Simulation summary

According to PW91, zinc-blende GaP in F-43m (remark: doubtful) has a CBM effective mass of 0.10 m_0. As measured, it has an electron mass of 0.254 m_e.
According to PET-OMAD-S (machine-learned potential), SiGe in P3m1 (+0.75% biaxial strain in the (0001) plane) (remark: without LO-TO splitting) has an ω_max(Γ) of 458 1/cm. In the lab, Si0.5Ge0.5 (diamond-type random alloy, Fd-3m) shows a highest zone-centre phonon of 490 cm⁻¹ (film, 300 K, Raman scattering).
According to GFN1-xTB (tight binding), CuAu-ordered GaP0.5As0.5 in P-4m2, no. 115 (remark: without LO-TO splitting) has an ω_max(Γ) of 296 1/cm.
According to DFT-PBE, InSc6YN8 in Cmmm, no. 65 (+1.5% equibiaxial strain in (001)) has a longest Sc bond length in the first coordination shell of 2.340 Å and a strain component in the direction normal to (001) of -0.721 %.
At the DFT-PBEsol level, ordered Ge0.75Si0.25 in P6_3mc, no. 186 (-2.4% equibiaxial strain in (0001)) shows a strain component in the direction normal to (0001) of 0.915 %.
At the DFT-PBEsol level, MgZnO2 in Cm (-1% uniaxial strain along [100]) shows a strain energy Es of 0.466 meV atom⁻¹ and a stress along the uniaxial loading direction (positive for tension) of -1.124 GPa.
At the r2SCAN+D3(BJ)-ATM level, Ba3BAsO3 in P6_3/mmc, no. 194 shows a CBM effective mass of 0.89 m_0.
According to DFT (LDA), δ-H4NBr has an E_f of -0.8 eV per atom. As measured, H4NBr (solid, Pm-3m) has a formation enthalpy of -64.57 kcal/mol, or -0.4667 eV/atom (298 K).
At the DFT-PBEsol level, ordered Sc0.5In0.5N in C2/m, no. 12 ([001], [010] shear strain component = +0.75%) shows a low-frequency dielectric constant of 47.
At the DFT-PBE level, NiAs-type CrTe (+2.4% (11-20) biaxial strain, out-of-plane dimension fixed) shows a near-Fermi-level density of states (DOS, window half-width ≈ 0.2 eV) of 0.653 states/eV per atom, a spin polarisation in the vicinity of the Fermi level of 36.78 % and a maximum atom-resolved spin moment of 3.425 Bohr magnetons. As measured, unstrained CrTe (NiAs type, P63/mmc) has an ordered moment of 2.45 μB (for Cr).
At the rSCAN level, HfNbCr2Mo4 in P4/mmm (remark: doubtful: it includes the strain energy of another functional's geometry) shows an E_f of 0.1 eV per atom.
According to DFT-PBEsol, ordered HgS0.6Se0.2Te0.2 in R3m, no. 160 (-4.5% equibiaxial strain in (0001)) has a strain energy Es of 29.82 meV atom⁻¹ and an average in-plane stress (σxx + σyy)/2 (tensile > 0) of -3.742 GPa.